{"formula": "indium(III) selenide (In2Se3)", "sg": "P31m", "case": "spin-unpolarized", "xc": "r2SCAN+rVV10", "average volume per atom [Å^3/atom]": 26.9, "expt.": "In2Se3 (R-3m): volume 27.85 Å³/atom (diffraction)"}
{"formula": "Mg2Sr2Sb2Te", "sg": "R-3m", "xc": "r2SCAN+rVV10", "average volume per atom [Å^3/atom]": 32.0}
{"formula": "Hg7Mg8AgTe16", "sg": "P-4", "xc": "r2SCAN", "average volume per atom [Å^3/atom]": 34.4}
{"formula": "TiGa2O5", "sg": "Pnma", "xc": "r2SCAN", "average volume per atom [Å^3/atom]": 12.2}
{"formula": "Zn2Ru4Si3", "sg": "R-3m", "xc": "r2SCAN", "average volume per atom [Å^3/atom]": 13.7}
{"formula": "BiPb2TlCs4F12", "sg": "R-3", "xc": "PBE0", "average volume per atom [Å^3/atom]": 23.5}
{"formula": "TiV2MoO10", "sg": "P21", "xc": "r2SCANh", "average volume per atom [Å^3/atom]": 15.2}
{"formula": "Tb2ZnS4", "sg": "Pnma", "xc": "r2SCAN", "average volume per atom [Å^3/atom]": 24.2}
{"formula": "GdTiNbO6", "sg": "P21/c", "xc": "r2SCAN", "average volume per atom [Å^3/atom]": 13.1}
{"formula": "KGe2TaO7", "sg": "P-31c", "xc": "r2SCAN", "average volume per atom [Å^3/atom]": 16.0}
{"formula": "TlLuSe2", "sg": "R-3m", "xc": "HSE06+D3", "average volume per atom [Å^3/atom]": 26.7}
{"formula": "MgZnBe2Te4", "sg": "I-4", "xc": "r2SCAN+rVV10", "average volume per atom [Å^3/atom]": 26.4}
{"formula": "MgAc2O4", "sg": "I4/mmm", "xc": "r2SCAN", "average volume per atom [Å^3/atom]": 14.7}
{"formula": "BeSi4O9", "sg": "Ccc2", "xc": "r2SCAN", "average volume per atom [Å^3/atom]": 12.5}
{"formula": "Lu4CaNaKO8", "sg": "P21/m", "xc": "r2SCAN", "average volume per atom [Å^3/atom]": 15.4}
{"formula": "Cd12Hg5GeSe6S12", "sg": "Cm", "xc": "r2SCAN+rVV10", "average volume per atom [Å^3/atom]": 26.0}
{"formula": "Os3Sn4O14", "sg": "Pmn21", "xc": "r2SCAN", "average volume per atom [Å^3/atom]": 11.5}
{"formula": "Sr2HfTaO6", "sg": "P21/c", "xc": "r2SCAN", "average volume per atom [Å^3/atom]": 13.3}
{"formula": "Y2Po3", "sg": "Fddd", "xc": "r2SCAN", "average volume per atom [Å^3/atom]": 37.6}
{"formula": "LuNaCs2H6", "sg": "Fm-3m", "xc": "r2SCAN", "average volume per atom [Å^3/atom]": 19.1}
{"formula": "SrBi7V8O32", "sg": "P1", "case": "no spin", "xc": "r2SCAN", "average volume per atom [Å^3/atom]": 13.4}
{"formula": "Ni2MgBaLi3K3Cs2As4S4", "sg": "P-1", "xc": "r2SCANh", "average volume per atom [Å^3/atom]": 25.2}
{"formula": "TbCrSi", "sg": "P4/nmm", "xc": "r2SCAN", "average volume per atom [Å^3/atom]": 19.8}
{"formula": "Fe12SbO32P7", "sg": "P1", "xc": "r2SCAN+U", "average volume per atom [Å^3/atom]": 11.9}
{"formula": "K3Dy(AsO4)2", "sg": "P-3m1", "xc": "HSE06", "average volume per atom [Å^3/atom]": 16.2}
{"formula": "W3Mg4TeO16", "sg": "C2", "xc": "HSE06", "average volume per atom [Å^3/atom]": 12.7}
{"formula": "AlGa2InAs4", "sg": "Pmn21", "xc": "r2SCAN+rVV10", "average volume per atom [Å^3/atom]": 23.8}
{"formula": "SnLa3C", "sg": "Pm-3m", "xc": "r2SCAN", "average volume per atom [Å^3/atom]": 28.5}
{"formula": "RbNi2P4", "sg": "I4/mmm", "xc": "PBEsol", "average volume per atom [Å^3/atom]": 17.2}
{"formula": "HfSc3C2", "sg": "P3m1", "xc": "r2SCAN", "average volume per atom [Å^3/atom]": 17.2}
{"formula": "Co2Fe3B2", "sg": "Cmmm", "xc": "r2SCAN", "average volume per atom [Å^3/atom]": 9.6}
{"formula": "YLa3Se6", "sg": "R-3", "xc": "r2SCAN", "average volume per atom [Å^3/atom]": 32.8}